Calculated properties

When tetragonal La₄MnFe₃Si₄ (space group P-4m2) is calculated with MACE-MPA-0 (machine-learned potential) (remark: without LO-TO splitting), the highest Γ-point phonon frequency is 339 1/cm.
We ran DFT (PBE) on vacancy-ordered double perovskite Cs₂PdCl₆ (remark: without LO-TO splitting) and found that its highest Γ-point phonon frequency is 317 1/cm. Experiment gives it a highest zone-centre phonon of 338 cm⁻¹ (powder, far-infrared ATR peak).
We ran MACE-MPA-0 (machine-learned potential) on monoclinic ScBAs₂ (space group Cm) (remark: without LO-TO splitting) and found that its highest Γ-point phonon frequency is 810 1/cm.
We ran DFT (PBE) on LiInTe2 (space group P3m1) (+0.75% biaxial strain in the (0001) plane) (remark: without LO-TO splitting) and found that its highest Γ-point phonon frequency is 352 1/cm.
When orthorhombic C₃Hf₃N₈ (space group Imm2) is calculated with DFT (PBE) (remark: without LO-TO splitting), the highest Γ-point phonon frequency is 1274 1/cm.
When orthorhombic RhIrO₄ (space group Cmmm) (at 8 GPa) is calculated with PET-OMAD-S (machine-learned potential) (remark: without LO-TO splitting), the highest Γ-point phonon frequency is 783 1/cm.
When AuAlAsBr (space group R3m) is calculated with DFT (PBE) (remark: without LO-TO splitting), the highest Γ-point phonon frequency is 364 1/cm.
When TaBi2VO10 (space group Amm2) is calculated with CHGNet 0.3.0 (machine-learned potential) (remark: without LO-TO splitting), the highest Γ-point phonon frequency is 872 1/cm.
We ran SevenNet-l3i5 (machine-learned potential) on hexagonal Cs₃NbAl₂C₃ (space group P-62m) (remark: without LO-TO splitting) and found that its highest Γ-point phonon frequency is 740 1/cm.
We ran DFT (PBEsol) on trigonal BeZn₂S₂Se (space group P3m1) (remark: without LO-TO splitting) and found that its highest Γ-point phonon frequency is 534 1/cm.
We ran DFT (PBE) on FeSeS (space group Pmn21) (remark: without LO-TO splitting) and found that its highest Γ-point phonon frequency is 396 1/cm.
We ran GFN1-xTB (tight binding) on monoclinic IrNi₃Si₄ (space group Pm) (remark: doubtful: it relaxed to a cell whose proportions differ from the given one's by over 8%; without LO-TO splitting) and found that its highest Γ-point phonon frequency is 341 1/cm.
We ran PET-OMAD-S (machine-learned potential) on trigonal In₆PAs₅ (space group P3m1) (+1.2% biaxial strain in the (0001) plane) (remark: without LO-TO splitting) and found that its highest Γ-point phonon frequency is 307 1/cm.
When β-Si₃N₄ (space group P6₃/m) (+2.4% biaxial strain in the (0001) plane) is calculated with DFT (PBEsol) (remark: without LO-TO splitting), the highest Γ-point phonon frequency is 997 1/cm. Measurements on unstrained Si3N4 (P63/m) find a highest zone-centre phonon of 1047 cm⁻¹ (Raman).
We ran DFT-LDA on hexagonal K₅AgTe₃ (space group P-62m) (remark: without LO-TO splitting) and found that its highest Γ-point phonon frequency is 159 1/cm.
We ran DFT (PBEsol) on LaAu (space group Cmcm) (remark: without LO-TO splitting) and found that its highest Γ-point phonon frequency is 123 1/cm.